compound; space group; case; method; remark; result; expt.
KLaSi4; #47; -; GGA-PBE; -; V/N 23 Å^3/atom; -
InGaN2; Cm; -2.25% biaxial strain in the (010) plane, other dimensions held; GGA-PBEsol; -; "mean nearest-neighbor separation 1.967 Å; smallest first-neighbour distance of nitrogen 1.905 Å; maximum first-shell bond length around nitrogen 2.155 Å"; -
Sc3InYN5; I4mm; -; mBJ; -; calculated VBM–CBM gap 1.1 eV; -
Rh; #225; -; SevenNet-0 (machine-learned potential); -; "G_VRH 62.70 GPa; E_Hill 173.8 GPa; second-order elastic constant C11 300.7 GPa; second-order elastic constant C12 228.9 GPa; second-order elastic constant C44 91.03 GPa"; shear modulus = 153 GPa, Young's modulus = 378.54 GPa, C11 = 413 GPa (fcc, 300 K), C12 = 194 GPa (single crystal), C44 = 184.1 GPa (single crystal, 300 K)
LaMnFeGe2; #119; -; MACE-MPA-0 (machine-learned potential); -; V/N 18 Å^3/atom; -
ZrCu2Cd; Fm-3m; -; MS2; -; "density of states N(E) averaged over approximately EF ± 0.2 eV 0.339 states/eV per atom; average band velocity magnitude at EF 5.716 10⁵ m/s"; -
Ti2TaAl3; #47; +1% (100) biaxial strain; SevenNet-0 (machine-learned potential); -; "E_strained − E_unstrained 1.149 meV atom⁻¹; average in-plane stress (tensile positive) 1.036 GPa"; -
Al6MoO12; R-3; +1.12% shear strain between [11-20] and [1-100]; r²SCAN; -; calculated VBM–CBM gap 2.7 eV; -
Ti4Hf2C5; R-3m; -; PET-OMat-S (machine-learned potential); -; E_f -0.7 eV/atom; -
InGaPAs; #160; +2.4% (0001) biaxial strain; MACE-MPA-0 (machine-learned potential); -; V/N 26 Å^3/atom; -
NiSBr; -; freestanding sheet; LDA; -; electron work function 5.5 eV; -
PbZrO3; #38; +1.6% (010) biaxial strain, out-of-plane dimension fixed; GGA-PBE; -; calculated minimum vertical band gap 2.925 eV; -
CsPbI3; #221; lattice parameters set to CsPbBr3 values; PBE+D3(BJ); -; calculated VBM–CBM gap 0.2 eV; -
Ti5Al2C3; #166; +1% (10-10) biaxial strain; r²SCAN; -; density of states N(E) averaged over approximately EF ± 0.2 eV 0.311 states/eV per atom; -
LaCuZr2O6; #123; -; HSEsol; -; calculated VBM–CBM gap 2.4 eV; -
InGaMgO4; #160; +3% (0001) biaxial strain; GGA-PBEsol; without LO-TO splitting; highest Γ-point phonon frequency 645 cm⁻¹; -